Within r2SCAN, orthorhombic Ta3NbMn4 (Pmmm) is found to have a calculated Eg of 0.00 eV.
In experiments on AgInSe2 (I-42d), the mean speed of sound is 1.707 km/s (polycrystal). In experiments on AgInSe2 (chalcopyrite, I-42d), the Debye temperature is 138 K (single crystal). In experiments on AgInSe2 (tetragonal chalcopyrite, I-42d), the longitudinal speed of sound is 3.296 km/s (ceramic, ultrasonic resonance interference) and the transverse speed of sound is 1.515 km/s (ceramic, ultrasonic resonance interference). rhombohedral AgInSe2 (R3m) was studied in r²SCAN+rVV10, where its ratio of bulk to shear moduli (K/G) equals 5.98, its P-wave velocity VP equals 3.29 km/s, its S-wave velocity VS equals 1.22 km/s, its mean sound speed equals 1.38 km/s, its Debye characteristic temperature equals 136 K and its κ_min equals 0.35 W m-1 K-1.